* InAl4As4Sb (I-4m2): r²SCAN absorption edge at α = 10 μm⁻¹ 2.528 eV, spectral reflectance at 589 nm 31.85 %, refractive index at a wavelength of 589 nm 3.587, extinction coefficient k at 589 nm 0.117, refractive index at a wavelength of 193 nm 1.193, extinction coefficient k at 193 nm 2.666
* Sr₂Mg₂ZnAu₃In₄ (Cm): GGA-PBEsol computed bandgap 0.0 eV
* GdNiSb₂ (P4/nmm): r²SCAN (remark: doubtful: it includes the strain energy of another functional's geometry) E_form -0.7 eV/atom
* CaAgSe2 (P4/mmm): BLYP (remark: doubtful: it includes the strain energy of another functional's geometry) E_form -1.0 eV/atom
* Pt7Ag4 (C2/m): GGA-PBEsol D(E) averaged from about 0.4 eV below to about 0.4 eV above E_F 0.771 states/eV per atom
* BaMgSeSO₈ (R3), under an applied pressure of 10 GPa: HSE06+BSE lowest direct exciton binding energy 1.924 eV, energy of the lowest optically active exciton 5.942 eV, n_BSE(589 nm) 1.791
* Cd2ZnS3 (I4/mmm): r²SCAN calculated density 5.603 g/cm3, mean nearest-neighbor separation 2.589 Å, unit-cell parameter a 3.793 Å, lattice parameter c 15.91 Å, mean bond length between the Zn site and its 6 nearest neighbours 2.636 Å
* ordered As₂Te₁.₅S₁.₅ (Cm), (001) biaxial strain, ε_∥ = +2.4%, ε_⊥ = 0: HSE06+D3 (remark: doubtful) m_e* 0.28 mₑ
* Mg₂Al₂Se₃Te₂ (P-3m1): rev-vdW-DF2 m_e* 0.31 mₑ
* MnFe₅Pd₂ (Pmmm), biaxial ε_∥ = +2%, (001) plane: r²SCAN longest Fe–X distance (X = first-shell neighbor) 3.123 Å, perpendicular strain ε_⊥ along the (001) normal -2.873 %
* Na2ZnSnS4 (I-42m): SCAN mean atomic volume 25 A^3/atom
* WS2 (P-6m2), +1.5% biaxial strain in the (0001) plane: HSE06+D3 computed direct band gap 2.131 eV, m_h* (harmonic average over directions) 0.647 mₑ, energy difference ΔE with respect to the unstrained lattice 7.608 meV atom⁻¹, mean in-plane normal stress in the tension-positive convention 4.452 GPa; vs observed: WS2 (single layer, P63/mmc): hole mass = 0.39 m_e (monolayer, film, 300 K, parabolic fit of ARPES bands); unstrained WS2 (phase not stated): smallest direct gap = 2.06 eV (77 K, A exciton transition energy, exciton binding not added)
* LuZnSn (P6₃/mmc): r²SCAN E_form -0.5 eV/atom
* PtIn2GeO6 (R3), +3.6% uniaxial strain along [0001]: HSE computed bandgap 0.0 eV
* Ga₃AlPBi₃ (Pmm2): WC D(E) averaged from about 0.2 eV below to about 0.2 eV above E_F 0.073 states/eV per atom
* tetragonal SrSnO₃, under an applied pressure of 1.5 GPa: r²SCAN optical transition energy (median) 9.642 eV
* thiourea (CH₄N₂S) (Pnma), under an applied pressure of 4 GPa: HSE06+D3 computed bandgap 4.2 eV
* Mg₇Sn (Fm-3m): r²SCAN D(E) averaged from about 0.2 eV below to about 0.2 eV above E_F 0.360 states/eV per atom
* NbCr₂InB₄ (Pmmm): r²SCAN E_form -0.3 eV/atom
* HfAlGe (Cmcm): r²SCAN mean atomic volume 18 A^3/atom
* Pd6In (R-3): PET-OMat-S (machine-learned potential) mean atomic volume 16 A^3/atom
* Nb₅Pb (Cmmm): HSE E_form 0.0 eV/atom
* AgCu₂S₂O₁₀ (C2/m), uniaxial [010] strain of -3%, laterally clamped: r²SCAN mean nearest-neighbor separation 1.567 Å, shortest bond length from S to its first coordination sphere 1.454 Å, longest S–X distance (X = first-shell neighbor) 1.495 Å
* C₂₆H₃₄N₄ (P-1), under an applied pressure of 2 GPa: r2SCAN+D3(BJ) m_h* (harmonic average over directions) 1.254 mₑ